First-principles data

Task: estimate the r2SCAN result for CaBeB2O5 (space group I-4).
Answer: optical permittivity ε_opt 2.28, lowest optical phonon frequency at Γ -50 cm-1 and highest Γ-point phonon frequency including LO–TO splitting 1589 cm-1

Q: What does r2SCAN give for NaRhTe2 (space group #166)?
A: The optical permittivity ε_opt is 15.45.

Q: What does HSE06 give for KSeO2F (potassium fluoroselenite) (space group #11)?
A: The optical permittivity ε_opt is 2.24, the lowest optical phonon frequency at Γ is 44 cm-1 and the highest Γ-point phonon frequency including LO–TO splitting is 951 cm-1.

Q: What does r2SCAN give for Zn(HCO2)(OH) (space group Cc)?
A: The optical permittivity ε_opt is 2.66, the lowest optical phonon frequency at Γ is 42 cm-1 and the highest Γ-point phonon frequency including LO–TO splitting is 3766 cm-1.

Q: What does r2SCAN give for α-cesium chloride?
A: The optical permittivity ε_opt is 2.77.
In the lab, it shows an electronic permittivity of 2.6.

Q: What does r2SCAN give for Sr3O(O2)2 (space group C2/m)?
A: The optical permittivity ε_opt is 3.24, the lowest optical phonon frequency at Γ is -13 cm-1 and the highest Γ-point phonon frequency including LO–TO splitting is 958 cm-1.

Q: What does r2SCAN give for Hg3HfTe2F6 (space group P-3m1)?
A: The optical permittivity ε_opt is 5.05.

Q: What does r2SCAN give for tetragonal LaVO4 (space group I41/amd)?
A: The optical permittivity ε_opt is 3.91, the lowest optical phonon frequency at Γ is 84 cm-1 and the highest Γ-point phonon frequency including LO–TO splitting is 942 cm-1.

Q: What does r2SCAN give for RbBr3 (space group I4/mcm)?
A: The optical permittivity ε_opt is 4.15, the lowest optical phonon frequency at Γ is 25 cm-1 and the highest Γ-point phonon frequency including LO–TO splitting is 224 cm-1.

Task: estimate the r2SCAN result for Cu2MgSiS4 (space group Pmn21).
Answer: optical permittivity ε_opt 6.02, lowest optical phonon frequency at Γ 62 cm-1, highest Γ-point phonon frequency including LO–TO splitting 547 cm-1 and mean polar phonon frequency 310 cm-1

Task: estimate the r2SCAN result for Cs2F4Zn (space group #139).
Answer: optical permittivity ε_opt 2.46

Q: What does LDA give for Mg(SCN)2 (magnesium thiocyanate) (space group #12)?
A: The optical permittivity ε_opt is 3.93, the lowest optical phonon frequency at Γ is 49 cm-1, the highest Γ-point phonon frequency including LO–TO splitting is 2104 cm-1, the total width Δω of the hyperbolic spectral ranges is 172 cm-1 and the wavenumber of the lowest infrared-active vibration is 218 cm-1.

Q: What does r2SCAN give for Li2CN2 (lithium cyanamide) (space group #139)?
A: The optical permittivity ε_opt is 2.62, the lowest optical phonon frequency at Γ is 290 cm-1 and the highest Γ-point phonon frequency including LO–TO splitting is 2215 cm-1.

Task: estimate the r2SCAN result for C4HgN4S4Zn (space group #82).
Answer: optical permittivity ε_opt 3.38, lowest optical phonon frequency at Γ 32 cm-1 and highest Γ-point phonon frequency including LO–TO splitting 2220 cm-1

Task: estimate the r2SCAN result for Ge2N4Sn (space group #227).
Answer: optical permittivity ε_opt 6.88, lowest optical phonon frequency at Γ 162 cm-1 and highest Γ-point phonon frequency including LO–TO splitting 850 cm-1

Task: estimate the r2SCAN result for LuOI (space group C2/m).
Answer: optical permittivity ε_opt 4.08

Task: estimate the r2SCAN result for chalcopyrite CaGeN2.
Answer: optical permittivity ε_opt 5.19, lowest optical phonon frequency at Γ 145 cm-1 and highest Γ-point phonon frequency including LO–TO splitting 822 cm-1

Q: What does r2SCAN give for Sr2TiGeO6 (space group P4/mmm)?
A: The optical permittivity ε_opt is 4.79, the lowest optical phonon frequency at Γ is 109 cm-1, the highest Γ-point phonon frequency including LO–TO splitting is 798 cm-1, the wavenumber of the lowest infrared-active vibration is 120 cm-1 and the birefringence in the static limit is 3.01.

Task: estimate the r2SCAN result for ClO2PbY (space group #107).
Answer: optical permittivity ε_opt 4.26, lowest optical phonon frequency at Γ 59 cm-1, highest Γ-point phonon frequency including LO–TO splitting 545 cm-1 and mean polar phonon frequency 68 cm-1

Task: estimate the r2SCAN result for LaWN3 (lanthanum tungsten nitride) (space group #161).
Answer: optical permittivity ε_opt 11.50, lowest optical phonon frequency at Γ 87 cm-1 and highest Γ-point phonon frequency including LO–TO splitting 983 cm-1

Task: estimate the r2SCAN result for BrF5Pb2Sn (space group #99).
Answer: optical permittivity ε_opt 4.21

Task: estimate the r2SCAN result for ClNaPbS (space group #123).
Answer: optical permittivity ε_opt 7.72, minimum optical vibrational frequency -24 cm-1 and highest Γ-point phonon frequency including LO–TO splitting 246 cm-1

Task: estimate the r2SCAN result for O3SbTl (space group #163).
Answer: optical permittivity ε_opt 4.24

Q: What does r2SCAN give for AlScSe3 (space group #12)?
A: The optical permittivity ε_opt is 6.96, the minimum optical vibrational frequency is 47 cm-1, the highest Γ-point phonon frequency including LO–TO splitting is 422 cm-1, the total width Δω of the hyperbolic spectral ranges is 205 cm-1 and the wavenumber of the lowest infrared-active vibration is 47 cm-1.

Task: estimate the r2SCAN result for La2Ag2Ti3O10 (space group I4/mmm).
Answer: optical permittivity ε_opt 5.58, minimum optical vibrational frequency 12 cm-1, highest Γ-point phonon frequency including LO–TO splitting 866 cm-1 and frequency ω for in-phase motion of silver and its periodic copies 68 cm-1

Q: What does r2SCAN give for hexagonal lithium strontium phosphate?
A: The optical permittivity ε_opt is 2.60.

Task: estimate the r2SCAN result for Li2SO4 (lithium sulfate) (space group #87).
Answer: optical permittivity ε_opt 1.96

Task: estimate the r2SCAN result for BeF5Lu (space group #85).
Answer: optical permittivity ε_opt 2.04, lowest optical phonon frequency at Γ 51 cm-1 and highest Γ-point phonon frequency including LO–TO splitting 906 cm-1

Q: What does r2SCAN give for HInS2 (space group #31)?
A: The optical permittivity ε_opt is 5.50, the lowest optical phonon frequency at Γ is 56 cm-1, the highest Γ-point phonon frequency including LO–TO splitting is 2415 cm-1 and the mean polar phonon frequency is 135 cm-1.

Task: estimate the r2SCAN result for HfI2Se2 (space group #12).
Answer: optical permittivity ε_opt 5.89

Task: estimate the r2SCAN result for O6Pb2TeZn (space group #148).
Answer: optical permittivity ε_opt 5.48, lowest optical phonon frequency at Γ -36 cm-1 and highest Γ-point phonon frequency including LO–TO splitting 711 cm-1

Task: estimate the r2SCAN result for AgCuI4Tl2 (space group #121).
Answer: optical permittivity ε_opt 6.16, lowest optical phonon frequency at Γ 17 cm-1, highest Γ-point phonon frequency including LO–TO splitting 141 cm-1 and frequency ω for in-phase motion of copper and its periodic copies 93 cm-1